Within r²SCAN+rVV10, Al2Li2SeS3 in Pc is found to have a heat of formation of -1.4 eV per atom.

Within r2SCAN meta-GGA, Sn2Pt2Th in P4/nmm is found to have a magnetization M of 0.0 μB/atom.

Experiment gives Ga3Pt5 (Cmmm) a volume of 14.74 Å³/atom (diffraction). Within r2SCAN meta-GGA, Ga3Pt5 in Cmmm is found to have an average volume per atom of 15 Å3/atom.

Within r2SCAN meta-GGA, In3Ag9Gd4 in I4/mmm is found to have a heat of formation of -0.3 eV per atom.

Within r²SCAN+rVV10, TcV2O6Cl2 in P-3m1 is found to have a heat of formation of -2.1 eV per atom.

Within r²SCAN+rVV10, MoAcBO6 in P2_1 is found to have a magnetization M of 0.0 μB/atom.

Within r2SCAN meta-GGA, KOs2O6 in P-31m is found to have a magnetization M of 0.1 μB/atom.

Within r2SCAN meta-GGA, double perovskite strontium aluminum tantalate in Fm-3m is found to have a density of 6.74 g/cm³, an energy above the convex hull of competing phases of -60 meV per atom and a cohesive energy of 6.59 eV per atom.

As measured, SrAl2O4 (P21) has a volume of 13.71 Å³/atom (diffraction). Within r2SCAN meta-GGA, SrAl2O4 (strontium monoaluminate) in I-4 is found to have an average volume per atom of 15 Å3/atom.

Within HSE06 hybrid DFT, orthorhombic BiSbSe3 is found to have a calculated direct gap Eg^dir of 1.42 eV.

BaZnO4 in I-42d was studied in r2SCAN meta-GGA, where its average volume per atom equals 16 Å3/atom.

When Cs2O (R-3m) is measured, the density is 4.65 g/cm³ and the cohesive energy is 173 kcal/mol (atomization energy per formula unit). Cs2O (cesium monoxide) in Fm-3m was studied in r2SCAN meta-GGA, where its density equals 5.04 g/cm³, its energy above the convex hull of competing phases equals 76 meV per atom and its cohesive energy equals 2.44 eV per atom.

Within r²SCAN+rVV10, Sb2Se2S in P2_1/m is found to have a heat of formation of -0.3 eV per atom.

Within r²SCAN+rVV10, γ-BeCu is found to have a density of 6.35 g/cm³, an energy above the convex hull of competing phases of -1 meV per atom, a cohesive energy of 4.12 eV per atom and a DOS at the Fermi level of 0.23 per eV per atom.

Within r²SCAN+rVV10, double perovskite bismuth iron chromium oxide is found to have a heat of formation of -1.7 eV per atom.

MnNiAc2O6 in R-3 was studied in HSE06 hybrid DFT, where its calculated direct gap Eg^dir equals 3.62 eV and its density equals 9.18 g/cm³.

Hf2LuKO6 in P2_1/m was studied in GGA-PBE, where its heat of formation equals -3.2 eV per atom.

Cd2ICl in P3m1 was studied in r²SCAN+rVV10, where its heat of formation equals -0.7 eV per atom.

GdIr3B2 in P6/mmm was studied in r2SCAN meta-GGA, where its average volume per atom equals 13 Å3/atom.

InRhGd in P-62m was studied in r2SCAN meta-GGA, where its bulk modulus K equals 104 GPa.

Rb5OCl3 in P4/mmm was studied in r2SCAN meta-GGA, where its average volume per atom equals 36 Å3/atom.

Within PBEsol+DMFT at 600 K with a fixed double counting, paramagnetic, Mn2ZnSe4 in Fd-3m (double counting: fixed, kelvin: 600) is found to have a gap in the paramagnetic DMFT spectral function of 0.0 eV, a maximum persistent local magnetic moment along one axis in the paramagnetic state (DMFT) of 3.9 μ_B and a highest DMFT-calculated instantaneous local moment along the quantization axis of 4.05 μ_B.

In experiments on ThOS (P4/nmm), the optical gap is 2.22 eV (at an unstated temperature, by optical absorption, on a single crystal) and the density is 8.78 g/cm³ (PbFCl type, X-ray density). Within HSE06 hybrid DFT, ThOS in P4/nmm is found to have a calculated direct gap Eg^dir of 2.00 eV, a density of 8.80 g/cm³ and an energy above the convex hull of competing phases of -99 meV per atom.

TiIn2Br6 in Fm-3m was studied in r²SCAN+rVV10, where its heat of formation equals -1.1 eV per atom.